First-principles data

| Compound | Symmetry | System | Theory | Magnetic moment [μB per atom] | expt. |
|---|---|---|---|---|---|
| Cr₃CoAg₃O₈ | C2/m | - | r²SCAN | 0.1 | - |
| Sr₂CuTeO₆ (strontium copper tellurate) | I4/mmm | on the lattice of Ba2CuTeO6 | PBE | 0.1 | - |
| FeMnSSe | R3m | +2.4% biaxial strain in the (10-10) plane, other dimensions held | vdW-DF | 1.3 | - |
| FeCoPtNi | Pmm2 | - | PBE | 1.4 | Fe0.25Co0.25Ni0.25Pt0.25 (alloy, Fm-3m): saturation moment per atom 1.464 μB (magnetization isotherm at 50 K) |